Computed values

crystal & space group & case & functional & remark & result & measured \\
\hline
La3GaO6 & #36 & substitutional hydrogen impurity at the oxygen site (site 1 of 4), 1 of 24 replaced & r2SCAN+rVV10 & - & calculated largest gap near E_F 2.984 eV; calculated energy separation between the highest filled and lowest empty states 0.664 eV & - \\
Sr3Bi2Se6 & R-3m & Sn substituting for Bi, 1 in 6 & SCAN+rVV10 & - & calculated largest gap near E_F 0.337 eV; calculated energy separation between the highest filled and lowest empty states 0.149 eV & - \\
tetragonal silver indium sulfide & - & - & r2SCAN50 & - & calculated largest gap near E_F 4.226 eV; calculated energy separation between the highest filled and lowest empty states 4.226 eV & band gap 1.9 eV (chalcopyrite, direct, at unspecified low temperature, electroreflectance) \\
orthorhombic copper germanate & - & substitutional bismuth impurity at the germanium site, x_Bi = 12.5% & evGW@r2SCAN & not the ground state; doubtful & calculated largest gap near E_F 2.075 eV & undoped CuGeO3 (Pmma): optical gap 3.5 eV (roughly, at an unstated temperature, from the absorption edge) \\
chalcopyrite MgSiP2 & I-42d & - & LAK & - & calculated largest gap near E_F 1.996 eV; calculated energy separation between the highest filled and lowest empty states 1.996 eV & band gap 2.03 eV (chalcopyrite, 298 K, pseudodirect, E perpendicular to c, photoconductivity) \\
monoclinic lanthanum vanadate & - & substitutional tantalum impurity at the vanadium site, 1 of 4 replaced & HSE06 hybrid DFT & - & calculated largest gap near E_F 5.191 eV; calculated energy separation between the highest filled and lowest empty states 5.191 eV & undoped LaVO4 (monoclinic monazite, P21/c): band gap 3.4 eV (powder, 300 K, diffuse reflectance) \\
Sc2IrBiO8 & #65 & - & HSE06 hybrid DFT & not the ground state & calculated largest gap near E_F 1.615 eV; calculated energy separation between the highest filled and lowest empty states 1.615 eV; highest spin magnetic moment among all atomic sites 1.215 μB & - \\
low-cristobalite aluminum phosphate & - & substitutional silicon impurity at the aluminum site, 1 of 4 replaced & r2SCAN meta-GGA & - & calculated largest gap near E_F 6.176 eV; calculated energy separation between the highest filled and lowest empty states 0.000 eV & undoped AlPO4 (phase not stated): optical gap 8.1 eV \\
AgTlSnF6 & P312 & - & r2SCANh & - & calculated largest gap near E_F 4.129 eV; calculated energy separation between the highest filled and lowest empty states 4.129 eV & - \\
InAl5As6 & #5 & neutral arsenic on the indium site, 48-atom simulation cell & r2SCAN meta-GGA & doubtful & calculated largest gap near E_F 0.810 eV & - \\
monoclinic silver carbonate & - & substitutional lutetium impurity at the silver site, x_Lu = 8.33% & mBEEF & - & calculated largest gap near E_F 0.951 eV; calculated energy separation between the highest filled and lowest empty states 0.951 eV & undoped Ag2CO3 (monoclinic, P21/m): band gap 2.5 eV \\
InGa2AlAs4 & #38 & neutral gallium-site vacancy, 64-atom simulation cell & HSE06 hybrid DFT & - & calculated largest gap near E_F 0.975 eV; calculated energy separation between the highest filled and lowest empty states 0.000 eV & - \\
GaAlBN3 & #4 & - & HSE06 hybrid DFT & - & calculated largest gap near E_F 5.513 eV; calculated energy separation between the highest filled and lowest empty states 5.513 eV & - \\
Y2CI2 & #166 & substitutional nitrogen impurity at the carbon site, 1 of 7 replaced & r2SCAN+D3(BJ) & - & calculated largest gap near E_F 0.820 eV; calculated energy separation between the highest filled and lowest empty states 0.000 eV & - \\
Cd2GeAs4 & #62 & - & HSE06 hybrid DFT & - & calculated largest gap near E_F 0.684 eV; calculated energy separation between the highest filled and lowest empty states 0.684 eV & - \\
ordered AlAs0.5Sb0.5 & #122 & substitutional gallium impurity at the aluminum site, x_Ga = 5% & r2SCAN meta-GGA & - & calculated largest gap near E_F 1.575 eV; calculated energy separation between the highest filled and lowest empty states 1.575 eV & - \\
SrSc2O4 & Fd-3m & Cd substituting for Sc, 1 in 8 & r2SCANh & - & calculated largest gap near E_F 4.034 eV; total magnetization of the cell 1 μB; highest spin magnetic moment among all atomic sites 0.169 μB & - \\
zirconium tungstate & #31 & neutral tungsten-site vacancy (site 2 of 2), 44-atom simulation cell & r2SCAN meta-GGA & - & calculated largest gap near E_F 2.303 eV; calculated energy separation between the highest filled and lowest empty states 2.303 eV & undoped ZrW2O8 (P213): band gap 4.0 eV (powder) \\
Sn4GeS5Se5 & - & neutral sulfur-site vacancy (site 1 of 5) in a sheet, 30-atom simulation cell & HSE06 hybrid DFT & - & calculated largest gap near E_F 0.335 eV; calculated energy separation between the highest filled and lowest empty states 0.000 eV & - \\
YSc5InN7 & R3m & - & HSE06 hybrid DFT & - & calculated largest gap near E_F 1.295 eV; calculated energy separation between the highest filled and lowest empty states 1.295 eV & - \\
Ca2BiTaO6 & #148 & neutral oxygen-site vacancy, 30-atom simulation cell & LAK & doubtful: the cells may differ in a second way, such as a distortion that only some of them made, so their differences needn't come from the stated change & calculated largest gap near E_F 1.609 eV; calculated energy separation between the highest filled and lowest empty states 1.448 eV & - \\
wolframite-type MgWO4 & P2/c & - & vdW-DF2 & - & calculated largest gap near E_F 3.449 eV; calculated energy separation between the highest filled and lowest empty states 3.449 eV & band gap 4.06 eV (wolframite, direct, optical absorption) \\
BaSrSi & Pnma & Rb substituting for Ba, 1 in 8 & HSE06 hybrid DFT & - & calculated largest gap near E_F 0.394 eV; calculated energy separation between the highest filled and lowest empty states 0.000 eV & - \\
PtSnS & #29 & neutral platinum-site vacancy, 24-atom simulation cell & HSE06 hybrid DFT & - & calculated largest gap near E_F 0.296 eV; calculated energy separation between the highest filled and lowest empty states 0.296 eV & - \\
zirconium trisulfide & #11 & - & HSE06 hybrid DFT & - & calculated largest gap near E_F 1.979 eV; calculated energy separation between the highest filled and lowest empty states 1.979 eV & optical gap 2.17 eV (monoclinic, single crystal, optical transmission) \\
cubic cesium potassium antimonide & - & substitutional rubidium impurity at the cesium site, 1 of 8 replaced & LAK & - & calculated largest gap near E_F 1.588 eV; calculated energy separation between the highest filled and lowest empty states 1.588 eV & CsK2Sb (cubic, Fm-3m): band gap 1.0 eV (p-type photocathode) \\
Ba2LaRuO6 & P-1 & Hf substituting for La, 1 in 4 & HSE06 hybrid DFT & not the ground state & calculated largest gap near E_F 0.357 eV; calculated energy separation between the highest filled and lowest empty states 0.318 eV; total magnetization of the cell 11 μB; highest spin magnetic moment among all atomic sites 2.165 μB & - \\
magnesium orthosilicate & #164 & substitutional manganese impurity at the magnesium site (site 1 of 2), 1 of 12 replaced & HSE06 hybrid DFT & - & calculated largest gap near E_F 5.306 eV; calculated energy separation between the highest filled and lowest empty states 5.306 eV; total magnetization of the cell 5 μB; highest spin magnetic moment among all atomic sites 4.552 μB & undoped Mg2SiO4 (forsterite, olivine, Pnma): band gap 8.8 eV (approximate) \\
Al2BPAs2 & P3m1 & Zn substituting for Al (next to 3 As and 1 P), 1 in 8 & HSE06 hybrid DFT & - & calculated largest gap near E_F 0.913 eV; calculated energy separation between the highest filled and lowest empty states 0.000 eV & - \\
hawleyite (cadmium sulfide) & - & - & HISS & - & calculated largest gap near E_F 2.569 eV; calculated energy separation between the highest filled and lowest empty states 2.569 eV & band gap 2.42 eV (sphalerite, 298 K) \\
gold(I) chloride & #141 & substitutional lead impurity at the gold site, 1 of 16 replaced & DFT (PBEsol) & - & calculated largest gap near E_F 0.945 eV; calculated energy separation between the highest filled and lowest empty states 0.000 eV & - \\
BaCdOSe & P63mc & neutral Cd interstitial, 32-atom cell & HSE06 hybrid DFT & - & calculated largest gap near E_F 1.381 eV; calculated energy separation between the highest filled and lowest empty states 1.032 eV & - \\